DFT results

According to r²SCAN, Mn3NaAsTe2 (P21/m, monoclinic) has a volume per atom of 27.5 Å3/atom.

According to r2SCAN+rVV10, UO3 (Cmmm) has a volume per atom of 19.2 Å3/atom. When UO3 (Pm-3m) is measured, the volume is 18.06 Å³/atom (diffraction).

At the r²SCAN level, MgBeO2 (Pna21) shows a net spin moment of 0.00 μB per atom.

At the r2SCAN+U level, WCoCdHgO6 (P1, triclinic) shows a heat of formation of -1.39 eV atom⁻¹.

At the r2SCAN+U level, NiTeO4 (P21212, orthorhombic) shows a crystallographic density Dx of 6.44 g/cm^3 and an energy relative to competing phases of 69 meV per atom.

At the r²SCAN level, Cs3Ag(CN)2 (P-3m1) shows a heat of formation of -0.23 eV atom⁻¹.

According to r2SCAN+rVV10, Mg3La2Sb4 (P-3m1, trigonal) has a heat of formation of -0.92 eV atom⁻¹.

At the PBE level, Sc3SiC (Pm-3m, cubic) shows a crystallographic density Dx of 3.36 g/cm^3, an energy relative to competing phases of -53 meV per atom, an E_coh of 5.65 eV atom⁻¹ and a DOS at the Fermi level of 0.49 per eV per atom.

At the PBE level, GaAg2BS4 (I-4, tetragonal) shows a crystallographic density Dx of 4.59 g/cm^3, an energy relative to competing phases of 28 meV per atom and an E_coh of 3.65 eV atom⁻¹.

According to r2SCAN+rVV10, KSiN2H (Cmce, orthorhombic) has a volume per atom of 12.1 Å3/atom.

According to r²SCAN, Hg2CsF6 (P4/mmm, tetragonal) has a heat of formation of -1.78 eV atom⁻¹.

At the r2SCAN+rVV10 level, CoMgSe2 (R3m, rhombohedral) shows a crystallographic density Dx of 4.24 g/cm^3, an energy relative to competing phases of 80 meV per atom and an E_coh of 3.86 eV atom⁻¹.

According to r²SCAN, NaHSe (Cc) has a shear modulus of elasticity of 3 GPa and a modulus of elasticity in tension of 7 GPa.

According to HSE06, WHfO5 (C2/c, monoclinic) has a calculated VBM–CBM gap of 4.19 eV.

According to r²SCAN, ZrSrBaO4 (I4mm, tetragonal) has a calculated VBM–CBM gap of 3.73 eV.

According to r2SCAN+U, CsFe(SO4)2 (P-3m1) has a volume per atom of 16.4 Å3/atom.